Simulation summary

## CaMn2Pt2 [I4/mmm]
r2SCAN results
largest atomic moment: 4.01 μB
magnetisation: 0.00 T
size of the spin polarisation at Fermi level: 0.0 %
lead of parallel spins over the best other order: -53 meV per magnetic atom

## Ni-Pd-Cu-Zn compound Ni2Pd4CuZn [P4/mmm, No. 123]
r2SCAN results
largest atomic moment: 1.10 μB
magnetisation: 0.00 T
size of the spin polarisation at Fermi level: 0.0 %
lead of parallel spins over the best other order: -15 meV per magnetic atom

## Na7Mn2Cl8F3 [R-3m, No. 166]
r2SCAN results
largest atomic moment: 4.01 μB
magnetisation: 0.00 T
lead of parallel spins over the best other order: -24 meV per magnetic atom

## lanthanum manganese nitride (LaMn2N2) [I4/mmm, No. 139]
r2SCAN results
largest atomic moment: 3.08 μB
magnetisation: 0.00 T
size of the spin polarisation at Fermi level: 0.0 %
lead of parallel spins over the best other order: -361 meV per magnetic atom

## MnCuGe [F-43m]
r2SCAN results
largest atomic moment: 3.92 μB
magnetisation: 1.00 T
size of the spin polarisation at Fermi level: 57 %
lead of parallel spins over the best other order: 132.1 meV per magnetic atom

## cesium manganese chloride [P6_3/mmc, No. 194]
r2SCAN+U results
largest atomic moment: 4.49 μB
magnetisation: 0.00 T
lead of parallel spins over the best other order: -24.5 meV per magnetic atom

## Li3MnPS [P4/nmm, No. 129]
r2SCAN+rVV10 results
largest atomic moment: 3.78 μB
magnetisation: 0.00 T
lead of parallel spins over the best other order: -580 meV per magnetic atom

## Cs2InCrCl6 [Fm-3m]
r2SCAN+U results
largest atomic moment: 2.88 μB
magnetisation: 0.00 T
lead of parallel spins over the best other order: -19 meV per magnetic atom

## potassium chromium sulfide (KCr5S8) [C2/m, No. 12]
PBE results
largest atomic moment: 2.54 μB
magnetisation: 0.14 T
lead of parallel spins over the best other order: -51 meV per magnetic atom

## copper gold oxide (Cu3Au2O6) [C2, No. 5]
r2SCAN results
largest atomic moment: 0.57 μB
magnetisation: 0.00 T

## Cr2O3F [Amm2, No. 38]
r2SCAN+U results
largest atomic moment: 2.19 μB
magnetisation: 0.97 T
size of the spin polarisation at Fermi level: 100 %
lead of parallel spins over the best other order: 9.6 meV per magnetic atom

## chromium tungsten nitride (CrWN2) [Amm2, No. 38]
r2SCAN results
largest atomic moment: 2.84 μB
magnetisation: 0.00 T
lead of parallel spins over the best other order: -425 meV per magnetic atom

## francium nickel chloride (Fr2NiCl4) [Cmcm, No. 63]
r2SCAN+U results
largest atomic moment: 1.67 μB
magnetisation: 0.00 T
lead of parallel spins over the best other order: -3.8 meV per magnetic atom

## Sr2CoO3F [Cmmm, No. 65]
r2SCAN results
largest atomic moment: 2.80 μB
magnetisation: 0.00 T
lead of parallel spins over the best other order: -2 meV per magnetic atom
observed: Sr2CoO3F (alloy, I4/mmm): ordered moment = 3.18 μB (for Co, 3 K, neutron powder diffraction)

## Fe-Rh-Al compound Fe8Rh3Al [Pmmm, No. 47]
r2SCAN results
largest atomic moment: 3.25 μB
magnetisation: 1.90 T
size of the spin polarisation at Fermi level: 53 %
lead of parallel spins over the best other order: 24 meV per magnetic atom

## MgMn2SeF4 [P-4m2]
r2SCAN+U results
largest atomic moment: 4.14 μB
magnetisation: 0.00 T
lead of parallel spins over the best other order: -47 meV per magnetic atom

## potassium iron fluoride (K2Fe3F8) [R-3, No. 148]
r2SCAN+U+rVV10 results
remark: the magnetic order is undecided
largest atomic moment: 3.44 μB
magnetisation: 0.68 T
lead of parallel spins over the best other order: 0.0 meV per magnetic atom

## Eu-Mg compound Eu2Mg [I4/mcm, No. 140]
PBE results
largest atomic moment: 7.03 μB
magnetisation: 1.58 T
size of the spin polarisation at Fermi level: 57 %
lead of parallel spins over the best other order: 4 meV per magnetic atom

## RbCr3TeO8 [C2/m, No. 12]
r2SCAN+U results
largest atomic moment: 2.41 μB
magnetisation: 0.00 T
lead of parallel spins over the best other order: -7 meV per magnetic atom

## strontium cobalt rhenium oxide (Sr2CoReO6) [I4/m, No. 87]
r2SCAN results
largest atomic moment: 2.42 μB
magnetisation: 0.00 T
lead of parallel spins over the best other order: -12 meV per magnetic atom

## copper iron sulfide (Cu3Fe5S8) [Pmc2_1, No. 26]
r2SCAN results
largest atomic moment: 3.38 μB
magnetisation: 0.00 T
lead of parallel spins over the best other order: -385 meV per magnetic atom

## calcium technetium oxide (CaTcO3) [Pnma, No. 62]
r2SCAN+rVV10 results
largest atomic moment: 1.52 μB
magnetisation: 0.00 T
lead of parallel spins over the best other order: -248.1 meV per magnetic atom

## CsFeF3 [Cmmm]
r2SCAN+U results
largest atomic moment: 3.52 μB
magnetisation: 0.00 T
lead of parallel spins over the best other order: -29 meV per magnetic atom
observed: CsFeF3 (6H, P63/mmc): saturation moment per atom = 0.28 μB

## Er2CuO4 [I4/mmm]
r2SCAN results
remark: 4f moments left out
largest atomic moment: 0.48 μB
magnetisation: 0.00 T
lead of parallel spins over the best other order: -46 meV per magnetic atom